DFT results

Formula & Space group & Case & Theory & Remark & Volume [Å³ per atom] & expt. \\
\hline
tetragonal ordered Ba$_{0.5}$Ca$_{0.5}$TiO$_3$ & P4/mmm & +1% uniaxial deformation along [110] & PBEsol & - & 12.0 & - \\
hexagonal WReS$_2$Te$_2$ & P-6m2 & - & PBE+D3(BJ) & - & 20.8 & - \\
W3TiS6Se2 & Imm2 & - & GFN1-xTB (tight binding) & - & 17.3 & - \\
cubic ordered Mg$_{0.5}$Zn$_{0.5}$Ga$_2$N$_2$F$_2$ & F-43m & - & PBE & - & 12.3 & - \\
orthorhombic In$_2$Al$_2$PBi$_3$ & Pmm2 & - & PET-MAD-S 1.6 (machine-learned potential) & - & 31.7 & - \\
rhombohedral Li$_2$TiWO$_6$ & R3 & - & PBE & - & 10.9 & - \\
tetragonal YFe$_2$Si$_2$ & I4/mmm & -1% isotropic strain within the (001) plane & PET-OMat-S (machine-learned potential) & - & 14.8 & - \\
In2SeS & P-3m1 & -4.5% biaxial strain in the (0001) plane & PBE+D4 & - & 26.2 & - \\
HfMoRu2N2 & P4mm & - & PBEsol & - & 12.4 & - \\
Al3PAsSb & P3m1 & - & PBEsol+D3(BJ) & - & 23.4 & - \\
3C-SiC & F-43m & - & GFN1-xTB (tight binding) & - & 11.3 & volume 10.35 Å³/atom (diffraction) \\
AgNiAsBr & R3m & at 4.5 GPa & MACE-MPA-0 (machine-learned potential) & - & 19.3 & - \\
rhombohedral scandium sesquioxide & R-3c & pressurized to 4 GPa & r2SCAN & - & 11.5 & Sc2O3 (Ia-3) at ambient pressure: volume 11.80 Å³/atom (diffraction) \\
trigonal titanium disulphide & P-3m1 & -1.5% isotropic strain within the (0001) plane & r2SCAN+rVV10 & - & 18.8 & unstrained TiS2 (P-3m1): volume 18.96 Å³/atom (diffraction) \\
orthorhombic Sn$_2$CO$_6$ & C222 & - & PBE & - & 16.9 & - \\
rhombohedral Zr$_5$C$_2$N$_3$ & R-3m & - & PBE & - & 12.5 & - \\
rhombohedral ordered Sn$_{0.5}$Ge$_{0.25}$Si$_{0.25}$ & R3m & - & LDA & - & 27.1 & - \\
monoclinic Fe$_3$Co$_5$ & Pm & - & MACE-MPA-0 (machine-learned potential) & doubtful & 11.5 & - \\
orthorhombic Ta$_2$NbSi$_6$ & C222 & pressurized to 2.5 GPa & PBE & - & 14.5 & - \\
V2Ni & Fm-3m & at 3 GPa & PBE & - & 14.3 & - \\
Mn3Fe5 & Cmm2 & - & PBEsol & - & 10.7 & - \\
orthorhombic Y$_3$Sc$_3$FeSb$_2$ & Amm2 & +2% uniaxial deformation along [010] & PET-OMat-S (machine-learned potential) & - & 24.7 & - \\
orthorhombic Fe$_3$CoPd$_3$Ni$_5$ & Pmm2 & - & PBE & - & 12.4 & - \\
orthorhombic Cd$_3$PBi & Cmme & - & PBE & - & 27.5 & - \\